Within PET-OMat-S (machine-learned potential), BiSbSe3 in R3m (remark: doubtful: it includes the strain energy of another functional's geometry) is found to have a ΔEf of -0.3 eV/atom.
Within r2SCAN+D3(BJ), a sheet of Bi2Te3-type In2Te3 in R-3m (2 layers) (remark: doubtful) is found to have a DOS within ~0.2 eV of EF of 0.275 states/eV per atom.
an osmium(0001) slab in P6_3/mmc (13.0 Å thick) was studied in DFT-PBE, where its DOS within ~0.2 eV of EF equals 0.710 states/eV per atom.
Pt2Ni3 in C2/m was studied in DFT-PBEsol, where its minimum interatomic distance equals 2.530 angstrom.
lithium metagermanate in Cmc2_1 was studied in r2SCAN+rVV10, where its calculated maximum gap around the Fermi energy equals 4.462 eV and its calculated energy separation between the highest filled and lowest empty states equals 4.462 eV. As measured, it has an optical gap of 6.0 eV.
CoRhCu2Al8 in P422 was studied in PET-OMat-S (machine-learned potential), where its arithmetic mean of the Voigt and Reuss shear moduli equals 14.42 GPa, its E_Hill equals 41.21 GPa, its ω_max(Γ) of the simulation cell equals 342.8 cm-1 and its energy of mixing ΔE_mix (reference states: RhCuAl4 and CoCuAl4, both in space group I422) equals 0.027 meV atom⁻¹.
A (001)-oriented surface of periclase (magnesium oxide) (10.5 Å thick) was studied in DFT-PBE, where its calculated smallest direct gap equals 3.760 eV. As measured, bulk MgO (rock-salt, Fm-3m) has a band gap of 7.8 eV (approximate).
Within PBE+D3(BJ), a 2D form of MoSeTe in R3m (layer count 1) (remark: doubtful) is found to have an ionization potential (IP) of 4.7 eV.
AlIn2GaAs2P2 in Cmm2 was studied in PBEsol+D3(BJ), where its ΔEf equals -0.2 eV/atom.
a CuPt-ordered Ga2PAs(11-20) slab in R3m (11.8 Å thick) was studied in PBEsol+D3(BJ), where its calculated smallest direct gap equals 1.449 eV. Experiment gives GaP0.5As0.5 (alloy, F-43m) a smallest direct gap of 2.04 eV (polycrystal, 1e+17 carriers per cm³, 300 K, electroreflectance).
LiCuInGaO4 in P3m1 was studied in DFT-r2SCAN (remark: doubtful: it includes the strain energy of another functional's geometry), where its energy of mixing ΔE_mix (reference states: Cu2InGaO4 and Li2InGaO4, both in space group P-3m1) equals -0.218 meV atom⁻¹.
The (100) surface of Ti2SeS in Imm2 (6.6 Å film) was studied in rVV10, where its electron affinity equals 4.0 eV.